EV93 run on Ga3AlSeTe5 in Cm finished: calculated largest spacing between adjacent energy levels near the Fermi level = 0.874 eV, calculated energy gap between occupied and unoccupied states = 0.874 eV
EV93 run on AuPSe4 in P-1, #2 finished: calculated largest spacing between adjacent energy levels near the Fermi level = 1.072 eV, calculated energy gap between occupied and unoccupied states = 1.072 eV
DFT-HSE06 run on bismuth oxyselenide (Bi2O2Se) in I4/mmm, #139, Ga_Bi defect, Ga doping level: 25% finished: calculated largest spacing between adjacent energy levels near the Fermi level = 1.456 eV, calculated energy gap between occupied and unoccupied states = 1.456 eV
DFT-HSE06 run on Ca2MgAsSb in Cmc21 finished: calculated largest spacing between adjacent energy levels near the Fermi level = 1.659 eV, calculated energy gap between occupied and unoccupied states = 1.659 eV
r2SCAN+D4 run on HgCd2Te3 in P3m1, #156, Se_Te defect (next to 3 Cd and 1 Hg), 1/12 substitution finished: calculated largest spacing between adjacent energy levels near the Fermi level = 0.393 eV, calculated energy gap between occupied and unoccupied states = 0.393 eV
CAM-B3LYP run on Cd3PbSSe3 in Pmm2, #25, Sb_Pb defect, 1/4 substitution finished: calculated largest spacing between adjacent energy levels near the Fermi level = 3.734 eV, calculated energy gap between occupied and unoccupied states = 3.734 eV, total magnetic moment per cell = 1 μ_B, max. atomic spin moment ms = 0.356 μ_B
r2SCAN0 run on BaAuSb in P63/mmc, neutral Au-on-Sb antisite, 24-atom cell (remark: doubtful) finished: calculated largest spacing between adjacent energy levels near the Fermi level = 0.659 eV, calculated energy gap between occupied and unoccupied states = 0.659 eV
DFT-HSE06 run on Zn4Cd3MgO8 in Pm, #6 finished: calculated largest spacing between adjacent energy levels near the Fermi level = 1.925 eV, calculated energy gap between occupied and unoccupied states = 1.925 eV
DD-RSH-CAM run on WSSe in Pnnm, #58 finished: calculated largest spacing between adjacent energy levels near the Fermi level = 1.498 eV, calculated energy gap between occupied and unoccupied states = 1.498 eV; vs measured: WSSe (P3m1): optical gap = 1.9 eV (film, 1 layer, 0 K, photoluminescence)
r2SCAN+D3(BJ)-ATM run on TaLaBa2O6 in R-3, #148 finished: calculated largest spacing between adjacent energy levels near the Fermi level = 4.223 eV, calculated energy gap between occupied and unoccupied states = 4.223 eV
vdW-DF2 run on zinc hexafluorostannate (ZnSnF6) in R-3, #148, In_Sn defect, 1/4 substitution finished: calculated largest spacing between adjacent energy levels near the Fermi level = 3.332 eV, calculated energy gap between occupied and unoccupied states = 0.000 eV
DD-r2SCANH run on Al5In3PAs7 in Pm, #6 finished: calculated largest spacing between adjacent energy levels near the Fermi level = 2.102 eV, calculated energy gap between occupied and unoccupied states = 2.102 eV